HfFe4P12 [Im-3] by r2SCAN => mean atomic volume 13.5 Å^3/atom
AlMoTi2 [I4/mmm] by r2SCAN => mean atomic volume 15.9 Å^3/atom
actinium triiodide [P63/m] by r2SCAN+rVV10 => mean atomic volume 41.8 Å^3/atom
ordered KMg0.5Zn0.5P [P-4m2] by HSEsol => mean atomic volume 23.0 Å^3/atom
V2NaF6 [P312] by PBE+U => mean atomic volume 13.9 Å^3/atom
Al7In4Au8 [Pm] by r2SCAN => mean atomic volume 20.7 Å^3/atom
Mg7Rh [Im-3m] by r2SCAN => mean atomic volume 19.4 Å^3/atom
lead aluminate [Ama2] by PBE => mean atomic volume 14.8 Å^3/atom [experiment: volume 14.14 Å³/atom (diffraction)]
ZnCuSc [Amm2] by r2SCAN => mean atomic volume 15.6 Å^3/atom
NiBaF5 [P42/mmc] by r2SCAN+U => mean atomic volume 17.7 Å^3/atom
WSc2B6 [R-3m] by PBE => mean atomic volume 9.3 Å^3/atom
HfBeO3 [R-3c] by HSE06 => mean atomic volume 10.5 Å^3/atom
LaNaAs2 [Cmcm] by PBE => mean atomic volume 26.3 Å^3/atom
HgBiS2Cl [P21/m] by LDA => mean atomic volume 24.9 Å^3/atom
HoCsS2 [P63/mmc] by r2SCAN+rVV10 => mean atomic volume 28.2 Å^3/atom
Fe4BaO7 [P63/m] by r2SCAN+U => mean atomic volume 13.3 Å^3/atom [experiment: volume 13.27 Å³/atom (diffraction)]